crystal & space group & case & experimental value & theory & remark & result \\
\hline
WB & C2/c & neutral B vacancy, 32-atom cell & - & r2SCAN & - & density of states within about 0.4 eV of the Fermi level 0.295 states/eV per atom \\
RuPd2NiGe2 & P-4m2 & (001) surface, 13.0 Å film & - & LDA & - & density of states within about 0.2 eV of the Fermi level 0.978 states/eV per atom \\
Ta2TiC3 & P-3m1 & (10-10) surface, 10.8 Å film & - & PBEsol & - & mean distance to the nearest neighbour 2.078 Å; distance between the film's outermost nuclei 9.519 Å; shortest distance between two atoms 2.007 Å \\
Mg-Cd compound MgCd & Pmma & (110) surface plane, slab thickness = 5.5 Å & - & PBEsol & doubtful: it includes the strain energy of another functional's geometry & surface energy 0.6 J/m2 \\
In3Sb3Se4S2Te3 & - & sheet & - & PBEsol & doubtful & electron affinity 5.0 eV \\
cubic nickel oxide (001) surface & - & slab thickness = 12.6 Å & NiO (NaCl type, Fm-3m): work function = 5.55 eV & PBE & not the ground state; doubtful: the run may have ended in a false, metastable or unconverged electronic or spin state & work function 4.4 eV \\
CoMoS₂Se₂ & Cm & - & - & rev-vdW-DF2 & - & lattice constant a 12.10 Å; lattice constant b 3.143 Å; lattice constant c 5.795 Å; density 5.748 g/cm³; mean distance to the nearest neighbour 2.337 Å; β of the conventional cell 98.83 ° \\
W-Mo compound WMo₂ & P-3m1 & - & - & LDA & - & density of states within about 0.2 eV of the Fermi level 0.560 states/eV per atom; mean Fermi velocity 7.752 10⁵ m/s \\
beta-cesium chloride & - & Va_Cl⁰ center, Cs-rich environment, 32 atoms per supercell & - & r2SCAN & - & formation energy 0.2 eV \\
Mg2Zn5O7 & R3m & Y substituting for Mg (site 2 of 2), 1 in 6 & - & r2SCAN & - & lattice constant a 3.265 Å; lattice constant c 55.30 Å; mean distance from the doped site to its 4 nearest neighbours 2.136 Å; change in volume per atom 2.896 % \\
manganese bismuth selenide MnBi₂Se₄ & P-1 & Mn_Bi⁰ center (6-fold site), 28-atom host supercell & - & PBE & not the ground state & net spin moment of the cell 24 μB; largest spin moment on one atom 4.602 μB \\
cadmium zinc oxide CdZnO₂ & P3m1 & Fe_Zn center (site 2 of 3), 1-in-9 replacement & - & LDA+U & doubtful: the moment doesn't fit the electron count, so bands are partly filled on this k-mesh & computed gap between filled and empty levels 0.000 eV \\
MnB₂VO₆ & R-3 & In_V center, 1-in-4 replacement & - & PBE & - & density of states within about 0.4 eV of the Fermi level 0.316 states/eV per atom; spin polarisation near the Fermi level 99.97 %; net spin moment of the cell 22 μB; largest spin moment on one atom 3.763 μB \\
3R-molybdenum disulfide & - & - & volume = 17.61 Å³/atom (diffraction) & SevenNet-l3i5+D3(BJ) (machine-learned potential) & - & volume 17 Å³/atom \\
alpha-cadmium sulfate & - & - & volume = 12.12 Å³/atom (diffraction) & PBE & - & volume 13 Å³/atom \\
tungsten molybdenum nitride WMoN₂ & P-6m2 & O_N center, 12.5% O doping, +1% biaxial strain in the (0001) plane & - & PBE & - & density of states within about 0.4 eV of the Fermi level 0.455 states/eV per atom \\
Mg2LaTaO6 & R-3 & (11-20) surface, 11.1 Å film & - & PBEsol & - & ionization potential 5.8 eV \\
MnP-type iridium monosilicide & - & - & volume = 13.99 Å³/atom (diffraction) & PET-OMAD-S (machine-learned potential) & - & volume 14 Å³/atom \\
rhodium silicide Rh₃Si₂ & - & (0001) thin film, thickness ~10 Å, Co replacing the outermost Rh atoms & - & LDA & - & magnetic moment 0.0 μB/atom \\
molybdenum cobalt silicide MoCoSi & F-43m & (110) surface plane, slab thickness = 3.9 Å & - & PBEsol & - & surface energy 2.4 J/m2 \\
Co-Fe compound CoFe & P2/c & (001) surface plane, slab thickness = 5.7 Å & - & PET-OMat-S (machine-learned potential) & - & surface energy 2.6 J/m2 \\
Ga3PAsSb & Imm2 & (100) surface, 8.1 Å film & - & PBE & - & ionization potential 4.7 eV \\
indium gallium selenide InGaSe₂ & R3m & - & - & LDA & - & computed gap between filled and empty levels 0.132 eV \\
Ru2Ni2Cu & C2/m & - & - & PET-OMat-S (machine-learned potential) & - & volume 12 Å³/atom \\